KSn2(PO4)3 (R-3): theory against experiment

Density. Calculations give 3.9 g/cm³ with DFT-r2SCAN. Experiment gives 3.9443 g/cm³ (NASICON type, single crystal, 298 K, X-ray density, single-crystal X-ray diffraction).

Volume. Calculations give 13.27 Å³/atom with DFT-r2SCAN. In the lab it is 13.13 Å³/atom (296 K, diffraction).